First-principles data

SrMgSn2Cl8 (P2/m) / r2SCAN+rVV10 / E_f: -1.82 eV atom⁻¹
AcNiRuO6 (P312) / r2SCAN+U / mean Bader basin volume V_Bader of Ni: 6.7 Å^3 / mean Bader basin volume V_Bader of Ac: 22.2 Å^3 / mean Bader basin volume V_Bader of Ru: 9.9 Å^3 / mean Bader basin volume V_Bader of O: 13.3 Å^3
MgNiVO(PO4)2 (Pnma) / r2SCAN+U / average net Bader charge per Mg atom: 1.80 e / average net Bader charge per Ni atom: 1.43 e / average net Bader charge per V atom: 2.24 e / average net Bader charge per P atom: 3.89 e / average net Bader charge per O atom: -1.47 e
Zr2Pd2AlSb (I-42d) / r2SCAN shifted to the HSE06 gap / theoretical E_onset − E_g: 0.08 eV / direct absorption onset at α = 10 μm⁻¹: 1.47 eV / direct absorption coefficient at 589 nm: 40 per μm / ideal solar conversion efficiency of a 0.5 micron thick PV cell without phonon-assisted absorption: 24.6 %
distorted inverse spinel lithium copper vanadate / r2SCAN / E_f: -2.03 eV atom⁻¹
CaMg8Cu4 (I4/mmm) / r2SCAN / mean Bader basin volume V_Bader of Ca: 15.6 Å^3 / mean Bader basin volume V_Bader of Mg: 9.8 Å^3 / mean Bader basin volume V_Bader of Cu: 37.5 Å^3
Sr2YPaAs4 (P2/m) / r2SCAN+rVV10 / E_f: -1.52 eV atom⁻¹
tungsten disulphide (WS2) (P-6m2) / r2SCAN+rVV10 / E_f: -0.89 eV atom⁻¹ [observed: WS2 (P63/mmc): formation enthalpy = -0.8962 eV/atom (thermochemical tables)]
KCdSb (Pnma) / r2SCAN+rVV10 / cell volume per atom: 29.7 Å³ per atom
C10H10ClNO3 (P-1) / r2SCAN+rVV10 / average electron effective mass: 6.80 m₀
C12H9ClN2S (P-1) / r2SCAN+rVV10 / average net Bader charge per C atom: 0.16 e / average net Bader charge per H atom: 0.07 e / average net Bader charge per N atom: -1.30 e / average net Bader charge per S atom: 0.27 e / average net Bader charge per Cl atom: -0.28 e
AuBi3 (P21/m) / r2SCAN+rVV10 / PDOS(E_F) of gold 5d orbitals per eV per atom of Au: 0.082 / PDOS(E_F) of bismuth 6s orbitals per eV per atom of Bi: 0.022 / PDOS(E_F) of bismuth 6p orbitals per eV per atom of Bi: 0.47
LaAl4Cm3O12 (R32) / r2SCAN / total magnetic moment: 7 μB per formula unit / magnetization: 0.38 T
Re3S4Cl (P21/c) / r2SCAN / cell volume per atom: 23.4 Å³ per atom
Ca2Pd2AgIn5 (P4/mbm) / r2SCAN / electric field gradient (EFG) V_zz at calcium nuclei: -3.41 ×10²¹ V/m² / η_Q(Ca): 0.13 / unsigned quadrupole coupling constant (QCC) of Ca: 3.36 MHz / position of the highest-frequency peak in the calcium NQR spectrum: 0.719 MHz
Sr2Cu3Al6 (P-62m) / r2SCAN / real permittivity ε′ at 633 nm: -5.2 / imaginary dielectric function ε_2(633 nm): 16